First-principles data

1. Ge7 Mn4 Nd2 Sc2 [No. 42]: PBE volume 17.7 Å3/atom
2. Ca1 O3 Ti1 [No. 221], in the PbTiO3 lattice: PBEsol electron band mass 0.56 m_0
3. WMoSSe3 [P3m1]: PBE (remark: doubtful: it includes the strain energy of another functional's geometry) E_form -0.66 eV per atom
4. ordered NiGe0.5Si0.5 [No. 26], (001)-plane biaxial strain: +3%: PET-MAD-S 1.6 (machine-learned potential) volume 13.0 Å3/atom
5. C1 Ge1 Pb1 Sn1 [No. 156]: rev-vdW-DF2 calculated band gap 0.00 eV
6. monoclinic K2SnCl6: PBE (remark: doubtful: it includes the strain energy of another functional's geometry) total-energy difference E − E_P4/mnc -6.51 meV/atom
7. Pb1 Se3 Tl2 [No. 12]: PBEsol density 8.766 g/cm^3, mean nearest-neighbor separation 2.938 Å, unit-cell parameter a 13.44 Å, b-axis lattice constant 5.877 Å, unit cell dimension c 8.663 Å, angle β between the conventional lattice vectors a and c 109.2 degrees
8. Bi2 Pd3 Te2 [No. 166]: SevenNet-l3i5 (machine-learned potential) elastic tensor component C44 24.08 GPa, polycrystalline Poisson's ratio ν (Hill average) 0.359, isotropic aggregate VP 3.202 km/s, vt (polycrystal) 1.500 km/s, Debye characteristic temperature from elastic data 177.0 K
9. O3 Sn1 Zn1 [No. 12]: PBEsol volume 13.5 Å3/atom
10. Al1 O4 Ta1 [No. 60], under uniaxial strain of -1% in the [010] direction: HSE06@PBE calculated direct band gap 5.385 eV
11. β-FeB [No. 62], (001)-plane biaxial strain: -2.25%: revTPSS calculated band gap 0.00 eV; vs lab value: unstrained FeB (Pnma): band gap = 0 eV (a metal, no gap)
12. Si2 Ti1 W1 [No. 6], under uniaxial strain of +0.8% in the [100] direction: PET-MAD-S 1.6 (machine-learned potential) (remark: doubtful: it relaxed to a cell whose proportions differ from the given one's by over 8%) volume 14.4 Å3/atom
13. Ba2 O6 Sn1 Ti1 [No. 123]: PBEsol volume 13.3 Å3/atom
14. C1 In1 V2 [No. 194], (0001)-plane biaxial strain: -1.5%: vdW-DF electronic density of states near the Fermi level (within about 0.2 eV) 0.636 states/eV per atom
15. Cr1 Mo1 Sb4 [No. 3], in the MoCrBi4 lattice: PBEsol mean nearest-neighbor separation 2.779 Å, mean distance between the antimony site and the 6 closest atoms 3.028 Å
16. Al1 La1 O3 [No. 74], (001)-plane biaxial strain: -3%: HSE06@PBE calculated direct band gap 5.319 eV; vs lab value: unstrained Al1 La1 O3 (R-3c): band gap = 5.6 eV (single crystal, optical measurement)